{"formula": "Ga1 S3 Sc1", "sg": "Cmc2₁, no. 36", "xc": "r2SCAN+rVV10", "volume [Å³/atom]": 21.7}
{"formula": "Pt2Sn2GeTe2", "sg": "F-43m", "xc": "r2SCAN+rVV10", "volume [Å³/atom]": 26.3}
{"formula": "Ge4 Hf1 O10", "sg": "Pnnm, no. 58", "xc": "r²SCAN", "volume [Å³/atom]": 9.9}
{"formula": "Mn1 O10 Ti4", "sg": "I4₁/a, no. 88", "xc": "r²SCAN", "volume [Å³/atom]": 11.1}
{"formula": "Re1 Si4 V1", "sg": "C2/m, no. 12", "xc": "r²SCAN", "volume [Å³/atom]": 12.6}
{"formula": "Nb2CBi", "sg": "P-3m1", "xc": "r²SCAN", "volume [Å³/atom]": 18.2}
{"formula": "As2 Sn3", "sg": "R-3m, no. 166", "xc": "r2SCAN+rVV10", "volume [Å³/atom]": 25.2}
{"formula": "Na6 Te2 Tl1", "sg": "P3m1, no. 156", "xc": "r2SCAN+rVV10", "volume [Å³/atom]": 31.0}
{"formula": "Hf2 Hg1 N2 Sc1", "sg": "P-3m1, no. 164", "xc": "r²SCAN", "volume [Å³/atom]": 14.8}
{"formula": "HoVO4", "sg": "I41/a", "xc": "r²SCAN", "volume [Å³/atom]": 11.6, "observed": "HoVO4 (I41/amd): volume = 12.98 Å³/atom (diffraction)"}
{"formula": "Sr2Pb2Ti3O10", "sg": "Imm2", "xc": "r²SCAN", "volume [Å³/atom]": 13.1}
{"formula": "Al12 Au7 Nb1 Pd17 Zn11", "sg": "P3m1, no. 156", "xc": "r²SCAN", "volume [Å³/atom]": 14.7}
{"formula": "Al1 As2 Ba1 Li1", "sg": "Fddd, no. 70", "xc": "r²SCAN", "volume [Å³/atom]": 23.6}
{"formula": "SnGe2S3", "sg": "P21/m", "xc": "r2SCAN+rVV10", "volume [Å³/atom]": 22.2}
{"formula": "Ag4 Cd1 F12 Hf2 O1", "sg": "C2/m, no. 12", "xc": "r2SCAN+rVV10", "volume [Å³/atom]": 13.9}
{"formula": "As2 Co1 Fe1 Ta1 Ti1", "sg": "Pmn2₁, no. 31", "xc": "GGA-PBEsol", "volume [Å³/atom]": 14.6}
{"formula": "K1 Mn1 S2", "sg": "C2/c, no. 15", "xc": "r²SCAN", "volume [Å³/atom]": 26.9}
{"formula": "Al3 Co1 Zr2", "sg": "P6₃/mmc, no. 194", "xc": "r²SCAN", "volume [Å³/atom]": 16.6}
{"formula": "Ge2 In1 Sc2", "sg": "P4/mbm, no. 127", "xc": "r²SCAN", "volume [Å³/atom]": 19.8}
{"formula": "Al1 Li1 Mg2 Te4", "sg": "Pmn2₁, no. 31", "xc": "r2SCAN+rVV10", "volume [Å³/atom]": 31.6}
{"formula": "Cs1 Nd1 S2", "sg": "R-3m, no. 166", "xc": "r2SCAN+rVV10", "volume [Å³/atom]": 30.9}
{"formula": "As32 Bi1 Cd15 Cu1 Ge15", "sg": "P-4, no. 81", "xc": "r²SCAN", "volume [Å³/atom]": 25.3}
{"formula": "Ba3 Sb1 Te1", "sg": "P3m1, no. 156", "xc": "r2SCAN+rVV10", "volume [Å³/atom]": 53.7}
{"formula": "B1 Ca15 O48 Sc1 Se15", "sg": "P1, no. 1", "xc": "r2SCANh", "volume [Å³/atom]": 13.8}
{"formula": "Ba3 Nb2 O12 Sr1 Zr2", "sg": "R-3, no. 148", "xc": "r²SCAN", "volume [Å³/atom]": 14.9}
{"formula": "Ba2 C4 K1 N8 Y1", "sg": "P422, no. 89", "xc": "r²SCAN", "volume [Å³/atom]": 14.6}
{"formula": "Ir2 Mo6 N3 Os7", "sg": "Pmm2, no. 25", "xc": "r²SCAN", "volume [Å³/atom]": 12.9}
{"formula": "Cs2 O19 S6", "sg": "C2/c, no. 15", "case": "NSP calculation", "xc": "r2SCAN+rVV10", "volume [Å³/atom]": 16.4}
{"formula": "In2 O3", "sg": "C2/m, no. 12", "xc": "HSE", "volume [Å³/atom]": 13.2, "observed": "In2 O3 (R-3c): volume = 12.61 Å³/atom (diffraction)"}
{"formula": "Dy1 In3 O9 Y2", "sg": "P6₃cm, no. 185", "xc": "HSE", "volume [Å³/atom]": 13.9}
{"formula": "Si1 V2 W1", "sg": "P4₂/mmc, no. 131", "xc": "r²SCAN", "volume [Å³/atom]": 13.5}
{"formula": "Sr5Sb2O2", "sg": "Pnma", "xc": "r²SCAN", "volume [Å³/atom]": 29.6}